Calculated properties

## zinc iodide (ZnI<sub>2</sub>) in P4<sub>2</sub>/nmc, ultrathin sheet, 2L
HSE06@PBE results
calculated bandgap: 3.57 eV
lab value: bulk ZnI2 (I41/acd): band gap = 4.75 eV

## ZrGeSi<sub>4</sub>N<sub>8</sub> in Pm
GGA-PBE results
formation energy from the elements: -0.80 eV atom⁻¹

## chalcopyrite AgGaS<sub>2</sub> in I-42d, (110)-oriented surface, film 10.0 angstroms in thickness
PBE+D3(BJ) results
CBM depth below vacuum: 4.01 eV

## In<sub>3</sub>PAs<sub>2</sub> in P3m1, (11-20)-oriented surface, film 8.5 angstroms in thickness
HSE results
ionization potential: 5.42 eV

## tetragonal BaTiO3 in P4mm
GGA-PBEsol results
lattice parameter along the a axis: 3.968 Å
ρ: 6.045 g cm⁻³
mean nearest-neighbour distance: 2.089 Å
mean interatomic distance between barium and its 8 nearest neighbouring atoms: 2.798 Å
lab value: a = 4.01 Å, density = 5.9 g/cm³

## ordered Cd<sub>0.75</sub>Zn<sub>0.25</sub>Se in Cm, (010)-oriented surface, film 6.3 angstroms in thickness
GGA-PBEsol results
CBM depth below vacuum: 4.02 eV

## TiSi<sub>2</sub>O<sub>6</sub> in C2, Nb-for-Ti substitution (NbTi), 1 of 4 replaced
GGA-PBEsol results
net μ<sub>spin</sub> per cell: 1 μB
largest on-site spin moment: 0.616 μB

## Na2ReBr6, sheet
GGA-PBEsol results
net magnetization: 0.33 μB per atom

## lead oxide (Pb<sub>2</sub>O<sub>3</sub>) in P2<sub>1</sub>/c
WC results
calculated E<sub>g</sub>^dir: 1.107 eV

## La4BiSb in I4mm, (100) surface, 4.7 Å film
GGA-PBE results
mean nearest-neighbour distance: 3.247 Å
distance between the top and bottom atomic planes of the slab: 3.100 Å
minimum interatomic distance: 3.199 Å

## BaCdPF in P4/nmm, (100)-oriented surface, film 4.3 angstroms in thickness
HSE06@PBE results
calculated bandgap: 1.53 eV

## titanium tin selenide (TiSn<sub>2</sub>Se<sub>6</sub>) in R-3, neutral Sn antisite on the Se site (SnSe), periodic cell with 36 atoms
optB88-vdW results
near-Fermi-level density of states (DOS, window half-width ≈ 0.4 eV): 0.346 states/eV per atom

## CoAl7 in P-1, Mn substituting for Co, 1 in 4
PET-OMat-S (machine-learned potential) results
substitution energy E<sub>sub</sub>: 0.26 eV

## orthorhombic tridymite (SiO<sub>2</sub>) in C222<sub>1</sub>, (110)-oriented surface, film 4.4 angstroms in thickness
HSE06@PBE results
calculated bandgap: 7.28 eV
lab value: bulk SiO2 (phase not stated): band gap = 9.0 eV (300 K)

## copper sulfide (CuS) in Cmcm, (001)-oriented surface, film 5.3 angstroms in thickness
GGA-PBE results
vacuum work function: 5.29 eV

## intermetallic KPb<sub>2</sub> in Fd-3m, neutral interstitial Pb (Pb<sub>i</sub>), periodic cell with 24 atoms
SCAN results
near-Fermi-level density of states (DOS, window half-width ≈ 0.4 eV): 0.407 states/eV per atom

## niobium tungsten molybdenum sulfide (NbWMo<sub>2</sub>S<sub>8</sub>) in P1, neutral H at an interstitial site (H<sub>i</sub>), periodic cell with 24 atoms
GGA-PBE results
remark: doubtful
near-Fermi-level density of states (DOS, window half-width ≈ 0.4 eV): 0.138 states/eV per atom

## lithium aluminum tungsten oxide (LiAlW<sub>2</sub>O<sub>8</sub>) in P2, neutral interstitial Al (Al<sub>i</sub>), periodic cell with 24 atoms
mBJ results
net μ<sub>spin</sub> per cell: 1 μB
largest on-site spin moment: 0.460 μB

## As<sub>2</sub>S<sub>3</sub> in P-1, ultrathin sheet, 1L
LDA results
CBM depth below vacuum: 3.78 eV

## rock-salt SnTe, (001)-oriented surface, film 12.5 angstroms in thickness
GGA-PBEsol results
mean nearest-neighbour distance: 2.960 Å
distance between the top and bottom atomic planes of the slab: 9.481 Å
minimum interatomic distance: 2.944 Å

## O3-type NaCrS2 in R-3m
HSE results
calculated widest gap in the density of states around E<sub>F</sub>: 2.396 eV
calculated energy separation between the highest filled and lowest empty states: 2.396 eV
largest on-site spin moment: 2.888 μB
lab value: ordered moment = 2.48 μB (for Cr, powder neutron diffraction)

## intermetallic BaSrHgBi<sub>2</sub> in Ima2
MACE-MPA-0 (machine-learned potential) results
v<sub>t</sub> (polycrystal): 1.152 km s⁻¹
Debye temperature from elastic constants: 113.3 K

## Ge3ZnO4 in Pmm2
mBJ results
calculated bandgap: 1.94 eV

## BaZnAsF in P4/nmm, (100) surface, 8.4 Å film
HSE06@PBE results
ionization potential: 4.01 eV

## In3PAsSb in Imm2, (010) surface, 8.7 Å film
GGA-PBE results
CBM depth below vacuum: 3.99 eV

## Al4AsSb3 in R3m
PET-OMAD-S (machine-learned potential) results
bulk modulus: 54 GPa

## rhombohedral graphite (C)
vdW-DF results
volume: 8.8 Å3/atom
lab value: volume = 8.74 Å³/atom (diffraction)

## β-tin-type InSb in I-4m2, (100) surface, 8.7 Å film
PBEsol+D3(BJ) results
near-Fermi-level density of states (DOS, window half-width ≈ 0.2 eV): 0.510 states/eV per atom

## cubic Na<sub>3</sub>Bi, (110)-oriented surface, film 5.4 angstroms in thickness
MS2 results
CBM depth below vacuum: 2.86 eV

## A15 Cr<sub>3</sub>Si, Ga-for-Si substitution (GaSi), x_Ga = 25%
GGA-PBE results
lattice parameter along the a axis: 4.533 Å
average distance from the dopant site to its 12 nearest neighbors: 2.560 Å
volume change per atom: 1.340 %

## zinc-blende CdS in F-43m, (110) surface, 12.4 Å film
LDA results
remark: doubtful: it includes the strain energy of another functional's geometry
specific surface energy: 0.52 J m-2

## B1 InN
LDA results
remark: doubtful: so small a gap may close between the k-points
calculated bandgap: 0.03 eV
lab value: InN (wurtzite, P63mc): band gap = 0.7 eV (298 K, approximate)